DFT results

With rVV10, we obtain for C7H5Br2NO2 (P-1) (-3% uniaxial strain along [001]) a volume of 11.9 Å³ per atom. Measurements on unstrained C7H5Br2NO2 (P-1) find a volume of 12.35 Å³/atom (293 K, diffraction). Calculations on B6NP5 (Pmm2) with GFN1-xTB (tight binding) yield a volume of 10.9 Å³ per atom. Calculations on HfV2C2 (R-3m) (+3% [11-20] uniaxial strain) with GGA-PBEsol yield a volume of 11.6 Å³ per atom. Calculations on Sn2BiAsSe2S3 (Cm) with PET-OMat-S (machine-learned potential) yield a volume of 27.5 Å³ per atom. With HSE06+D3, we obtain for AgCN (R3m) (remark: doubtful: it relaxed to a cell whose proportions differ from the given one's by over 8%) a volume of 20.2 Å³ per atom. With r²SCAN, we obtain for CdZnGe2As4 (I-4) (-0.8% uniaxial strain along [001]) a volume of 23.9 Å³ per atom. With r²SCAN, we obtain for Ga5NP4 (Imm2) a volume of 18.2 Å³ per atom. Calculations on ZrTi2V (P4/mmm) with r²SCAN yield a volume of 17.7 Å³ per atom. With PET-OMAD-S+D3(BJ) (machine-learned potential), we obtain for Au2HgGeS4 (I-42m) a volume of 21.6 Å³ per atom. With MACE-MPA-0 (machine-learned potential), we obtain for Pb5ZnSe3Te3 (P3m1) a volume of 31.5 Å³ per atom. Calculations on Hf5Bi4 (I4/m) (biaxially strained by +1.6% in the (001) plane) with MACE-MPA-0 (machine-learned potential) yield a volume of 26.4 Å³ per atom. Calculations on L10 VRh (+2% [100] uniaxial strain) with GGA-PBEsol yield a volume of 13.3 Å³ per atom. When unstrained VRh (P4/mmm) is measured, the volume is 13.58 Å³/atom (diffraction). Calculations on TaMn2B (Cmcm) with MACE-MPA-0 (machine-learned potential) yield a volume of 11.2 Å³ per atom. Calculations on Rh5Ni2 (I4/mmm) (at 2 GPa) with GGA-PBEsol yield a volume of 12.6 Å³ per atom. Calculations on AuNiPd2 (P3m1) with PET-OMat-S (machine-learned potential) yield a volume of 15.0 Å³ per atom. With r²SCAN, we obtain for Mg2ZrPbO6 (R3) (biaxially strained by +1% in the (0001) plane) a volume of 11.9 Å³ per atom.